{"formula": "TaW2MoSe8", "sg": "P3m1", "case": "(0001) in-plane biaxial strain of -3.6%", "xc": "DFT-LDA", "DOS near E_F (about ±0.4 eV) [states/eV per atom]": 0.257}
{"formula": "beta-mercury sulfide", "sg": "F-43m", "measured": "HgS (F-43m): highest zone-centre phonon = 177 cm⁻¹ (film, optical spectra)", "xc": "MACE-MPA-0+D3(BJ) (machine-learned potential)", "remark": "without LO-TO splitting", "highest Γ-point phonon frequency [1/cm]": 169}
{"formula": "InGaAsSb", "sg": "P3m1", "xc": "GGA-PBEsol", "volume [Å^3/atom]": 28.5}
{"formula": "TiGe", "sg": "I-4m2", "xc": "r²SCAN+SOC", "remark": "doubtful: it includes the strain energy of another functional's geometry", "formation energy per atom [eV per atom]": -0.34}
{"formula": "Ta9Co2S6", "sg": "P-62m", "case": "-1.5% biaxial strain in the (0001) plane", "xc": "RPBE", "calculated VBM–CBM gap [eV]": 0.00}
{"formula": "WMoS2Se2", "sg": "P-6m2", "case": "(0001) in-plane biaxial strain of -3%", "xc": "GFN1-xTB (tight binding)", "remark": "doubtful: it relaxed to a cell whose proportions differ from the given one's by over 8%", "volume [Å^3/atom]": 17.2}
{"formula": "CdSiSe3", "sg": "Cm", "case": "at 1.5 gigapascals", "xc": "DFT-LDA", "calculated direct gap E_g,dir [eV]": 0.322}
{"formula": "La2WS6", "sg": "R-3", "xc": "RPBE", "calculated VBM–CBM gap [eV]": 0.00}
{"formula": "MgBi2O5", "sg": "Cmcm", "xc": "MACE-MPA-0 (machine-learned potential)", "formation energy per atom [eV per atom]": -1.53}
{"formula": "antimony trisulfide", "case": "two-dimensional structure", "xc": "revPBE+D3(BJ)", "remark": "doubtful", "hole effective mass m_h* harmonically averaged over directions [m_0]": 0.455}
{"formula": "Zr2InC MAX phase", "sg": "P63/mmc", "case": "uniaxially strained by -1% along [0001]", "measured": "unstrained Zr2InC (MAX phase, P63/mmc): a = 3.34, c = 14.91 Å; unstrained Zr2InC (P63/mmc): density = 7.1 g/cm³ (theoretical density from lattice parameters)", "xc": "r2SCAN meta-GGA", "length of lattice vector a [Å]": 3.369, "c [Å]": 14.90, "ρ_calc [g/cc]": 7.012, "mean nearest-neighbour (NN) spacing [Å]": 2.518, "smallest first-neighbour distance of indium [Å]": 3.162, "maximum distance from In to its first-shell neighbors [Å]": 3.369}
{"formula": "AuInCl4", "sg": "R-3m", "xc": "PBE+D3(BJ)", "ρ_calc [g/cc]": 5.141, "mean nearest-neighbour (NN) spacing [Å]": 2.692, "length of lattice vector a [Å]": 4.033, "c [Å]": 62.42, "average distance from the Cl site to its 3 nearest neighbors [Å]": 2.694}
{"formula": "La2NiSiO6", "sg": "P4/mmm", "case": "at 6 gigapascals", "xc": "MACE-MPA-0 (machine-learned potential)", "remark": "not the ground state", "volume [Å^3/atom]": 11.0}
{"formula": "CrSeO4", "sg": "C2/c", "case": "same cell size and shape as PdSeO4", "xc": "GGA-PBEsol", "mean nearest-neighbour (NN) spacing [Å]": 1.729, "average distance from the Cr site to its 4 nearest neighbors [Å]": 1.969}
{"formula": "Sn3SiGe2O12", "sg": "P2", "xc": "rigid-ion Morse (force field)", "remark": "doubtful: it relaxed to a cell whose proportions differ from the given one's by over 8%", "volume [Å^3/atom]": 18.3}
{"formula": "GaAlN2", "sg": "P3m1", "case": "(0001) in-plane biaxial strain of +1%", "xc": "GGA-PBE", "volume [Å^3/atom]": 11.4}
{"formula": "L12 LaPb3", "case": "(001) in-plane biaxial strain of +2%", "xc": "r²SCAN+SOC", "remark": "doubtful", "mean magnitude of the group velocity on the Fermi surface [10⁵ m/s]": 4.331}
{"formula": "GeSi3O8", "sg": "C2/m", "xc": "GGA-PBEsol", "ε(0)": 11.5}
{"formula": "GeZr2NbO8", "sg": "P-4m2", "xc": "MACE-MPA-0 (machine-learned potential)", "volume [Å^3/atom]": 11.3}
{"formula": "LuNbC2", "sg": "R-3m", "xc": "LDA+U", "volume [Å^3/atom]": 11.9}
{"formula": "Pb5CdS4Se2", "sg": "Amm2", "xc": "rev-vdW-DF2", "formation energy per atom [eV per atom]": -0.52}
{"formula": "Bi2SeTe2", "case": "two-dimensional structure", "xc": "HSE06 hybrid DFT", "calculated direct gap E_g,dir [eV]": 1.748}
{"formula": "ZrTi2SnS8", "case": "sheet, +2% biaxial strain in its plane", "xc": "GGA-PBE", "calculated direct gap E_g,dir [eV]": 0.693}
{"formula": "Na3NbO8", "sg": "I-42m", "case": "(001) in-plane biaxial strain of -1%", "xc": "HSE06@PBE", "calculated direct gap E_g,dir [eV]": 5.150}